Computed values

r2SCAN+SOC gives Mg2PtZn3 [R-3m] a V/N of 15.9 Å³/atom.
HSE predicts that Y2CuO2 [I4/mmm] has a V/N of 17.8 Å³/atom.
GGA-PBEsol gives ScInS2 [P63/mmc] a V/N of 21.4 Å³/atom.
r²SCAN predicts that BeTe (beryllium telluride) [P42/mnm] has a V/N of 23.8 Å³/atom.
PET-OMat-S (machine-learned potential) predicts that TiWCu2Ge4 [P4mm] has a V/N of 15.0 Å³/atom.
Experiment gives unstrained Zn3MoN4 (Pmn21) a volume of 12.33 Å³/atom (295 K, diffraction). PET-OMat-S (machine-learned potential) predicts that Zn3MoN4 [Pmn21] (-2% isotropic strain within the (001) plane) has a V/N of 12.2 Å³/atom.
MS-B86bl predicts that Y3LuB4 [Cm] (+1.6% biaxial strain in the (001) plane) (remark: doubtful: the cell isn't fully relaxed) has a V/N of 18.4 Å³/atom.
PET-MAD-S 1.6 (machine-learned potential) gives LiInSb [P-3m1] a V/N of 27.6 Å³/atom.